First-principles data

Crystal, Space group, System, Theory, Remark, Result, experimental value
WMo, Cmme, "(010) surface, 4.5 Å film", DFT-PBEsol, -, average DOS within approximately ±0.2 eV of the Fermi level 1.060 states/eV per atom, -
Ni6In2SnSb, P-6m2, -, DFT-PBEsol, -, average DOS within approximately ±0.2 eV of the Fermi level 0.594 states/eV per atom; VRH shear modulus G 54.55 GPa; VRH Young's modulus 145.0 GPa; single-crystal elastic constant C11 228.1 GPa; single-crystal elastic constant C12 146.6 GPa; single-crystal elastic constant C13 65.30 GPa, -
ZrIrPdAl, F-43m, -, OFR2, -, average DOS within approximately ±0.2 eV of the Fermi level 0.556 states/eV per atom; Fermi-surface average of vF 4.634 10⁵ m/s, -
Au2ZnGa2 (0001), P-3m1, film thickness 10.5 Å, TASK, -, average DOS within approximately ±0.2 eV of the Fermi level 0.260 states/eV per atom, -
L12 VCo3 (111), -, film thickness 6.0 Å, DFT (r2SCAN), doubtful, average DOS within approximately ±0.2 eV of the Fermi level 0.876 states/eV per atom; DOS spin polarization near EF -76.00 %; maximum spin magnetic moment on a single atom 1.857 μ_B, -
Au8Sb (110), I4/mmm, film thickness 12.6 Å, hybrid DFT (HSE06), -, average DOS within approximately ±0.2 eV of the Fermi level 0.306 states/eV per atom, -
Ba3Pd3Cu, -, "(001) slab, around 15 Å in thickness, indices relative to the ordered structure's axes, outermost Pd exchanged for Au", hybrid DFT (HSE06), -, average DOS within approximately ±0.2 eV of the Fermi level 0.548 states/eV per atom, -
Ti2WB2 (100), P4/mbm, film thickness 6.0 Å, DFT (r2SCAN), -, average DOS within approximately ±0.2 eV of the Fermi level 0.639 states/eV per atom, -
MgHfNiZn (110), F-43m, film thickness 4.4 Å, vdW-DF-cx, doubtful, average DOS within approximately ±0.2 eV of the Fermi level 0.796 states/eV per atom, -
HfTi2O, Cmmm, "(100) surface, 6.9 Å film", DFT-PBEsol, -, average DOS within approximately ±0.2 eV of the Fermi level 1.156 states/eV per atom, -
Ir8Rh, I4/mmm, -, hybrid DFT (HSE06), -, average DOS within approximately ±0.2 eV of the Fermi level 0.707 states/eV per atom, -
MnFe2Ga, Immm, -, DFT-PBEsol, -, average DOS within approximately ±0.2 eV of the Fermi level 1.001 states/eV per atom; Fermi-surface average of vF 2.002 10⁵ m/s; DOS spin polarization near EF 24.51 %; VRH shear modulus G 55.61 GPa; VRH Young's modulus 149.3 GPa; maximum spin magnetic moment on a single atom 2.025 μ_B, -
Ta2Mo3 (0001), R-3m, film thickness 18.5 Å, r2SCAN+SOC, -, average DOS within approximately ±0.2 eV of the Fermi level 0.664 states/eV per atom, -
ScPt5Zn4, P4/mmm, -, HSEsol, -, average DOS within approximately ±0.2 eV of the Fermi level 0.244 states/eV per atom, -
CaCo4Sn6 (001), I-42m, film thickness 13.9 Å, hybrid DFT (HSE06), -, average DOS within approximately ±0.2 eV of the Fermi level 0.408 states/eV per atom, -
TiRu2Ge, -, "(110) slab, about 8 Å thick, with lead in place of the outermost germanium", DFT-PBEsol, -, average DOS within approximately ±0.2 eV of the Fermi level 0.661 states/eV per atom, -
BaAg2Sb2, P4/nmm, "(110) surface, 4.8 Å film", hybrid DFT (HSE06), -, average DOS within approximately ±0.2 eV of the Fermi level 0.350 states/eV per atom, -
ZrIn2Al (100), I4/mmm, film thickness 10.3 Å, r2SCAN+D3(BJ), doubtful, average DOS within approximately ±0.2 eV of the Fermi level 0.542 states/eV per atom, -
CoNi2Cu, I4/mmm, -, DFT (r2SCAN), -, average DOS within approximately ±0.2 eV of the Fermi level 0.993 states/eV per atom; Fermi-surface average of vF 2.595 10⁵ m/s; DOS spin polarization near EF -72.76 %; maximum spin magnetic moment on a single atom 2.064 μ_B, -
TiTaMnIr, F-43m, "(110) surface, 6.5 Å film", rMS-RPBEl, -, average DOS within approximately ±0.2 eV of the Fermi level 0.782 states/eV per atom, -
La2Rh2Pd (100), P4/mbm, film thickness 3.7 Å, hybrid DFT (HSE06), -, average DOS within approximately ±0.2 eV of the Fermi level 0.461 states/eV per atom, -
Pd2AgCuIn, R3m, "(11-20) surface, 8.7 Å film", N12, "doubtful: the cells may differ in a second way, such as a distortion that only some of them made, so their differences needn't come from the stated change", average DOS within approximately ±0.2 eV of the Fermi level 0.423 states/eV per atom, -
HgIrCl6, C2, "2D slab, 1 layer thick", BEEF-vdW, "doubtful: the average over energy may be far from the value at the Fermi level itself, and can even change the other way", average DOS within approximately ±0.2 eV of the Fermi level 0.740 states/eV per atom, -
DyRuAsO, P4/nmm, -, PBEsol+SOC, -, average DOS within approximately ±0.2 eV of the Fermi level 1.855 states/eV per atom; maximum spin magnetic moment on a single atom 4.643 μ_B; maximum absolute site-resolved orbital moment m_orb 2.878 μ_B, "DyRuAsO (Pmmn): ordered moment 7.6 μB (polycrystal, for Dy, 1.5 K, neutron powder diffraction)"